* cubic tungsten dioxide (Fm-3m): DFT (LDA) volume 9.6 Å³/atom [measured: WO2 (P21/c): volume 11.09 Å³/atom (diffraction)]
* Mo2N (I41/amd), -1% biaxial strain in the (001) plane: MACE-MPA-0 (machine-learned potential) volume 12.2 Å³/atom [measured: unstrained Mo2N (I41/amd): volume 11.76 Å³/atom (diffraction)]
* orthorhombic Ag3In (Cmmm): DFT-PBEsol volume 18.4 Å³/atom [measured: Ag3In (Pm-3m): volume 17.79 Å³/atom (diffraction)]
* tetragonal V4NbC5 (I4/mmm): PET-OMat-S (machine-learned potential) volume 9.6 Å³/atom
* HfTiSe4 (P21/c), at 6 GPa: DFT-r2SCAN volume 21.7 Å³/atom
* Heusler Cu2CoSn: MACE-MPA-0 (machine-learned potential) volume 14.0 Å³/atom
* In3AlP4 (Cm), -0.8% uniaxial strain along [001]: DFT-PBE volume 24.7 Å³/atom
* orthorhombic SnGeO4 (Cmmm): PET-OMat-S+D3(BJ) (machine-learned potential) volume 11.0 Å³/atom
* monoclinic NbPtS4 (P2/m), at a pressure of 1 GPa: DFT (LDA) volume 17.8 Å³/atom
* orthorhombic WTi2VO8 (Pmmm), -1% [100] uniaxial strain: PW91 volume 10.8 Å³/atom
* hexagonal rhodium metal (P6_3/mmc): GFN1-xTB (tight binding) volume 14.3 Å³/atom [measured: Rh (Fm-3m): volume 13.75 Å³/atom (diffraction)]
* rhombohedral InPbS (R-3m), at a pressure of 3 GPa: rev-vdW-DF2 volume 26.9 Å³/atom